Simulation summary

Within r2SCAN+D4, Bi3Sb (space group R-3m, rhombohedral) is found to have a magnetization M of 0.0 Bohr magnetons per atom.
ordered TiOs2Sn0.5Si0.5(113) (space group P4/mmm, tetragonal) was studied in DFT-r2SCAN, where its vacuum work function equals 4.4 eV.
Within DFT-r2SCAN, BeZnSi2N4(101) (space group I-4, tetragonal) (remark: may be polar) is found to have an E_surf of 3.0 J/m^2.
Measurements on SnPd (B31, Pnma) find a band gap of 0 eV (a metal, no gap). Within DFT-r2SCAN, SnPd (space group P63/mmc, hexagonal) is found to have a computed band gap of 0.0 eV.
As measured, CaSnO3 (Pnma) has a volume of 12.42 Å³/atom (diffraction). perovskite calcium metastannate was studied in DFT-HSE06, where its atomic volume equals 12 Å3/atom.
Within DFT-r2SCAN, TiNb2Al3 (space group P4/mmm) is found to have a magnetization M of 0.0 Bohr magnetons per atom.
Within DFT-HSE06, Ce4La2O11 (space group C2/m, monoclinic) is found to have a computed Eg^dir of 3.28 eV.
Within G0W0@r2SCAN, ordered Hf0.25Ti0.75O2 (space group P-1, triclinic) is found to have a computed electronic energy gap Eg in the G0W0 approximation of 4.05 eV.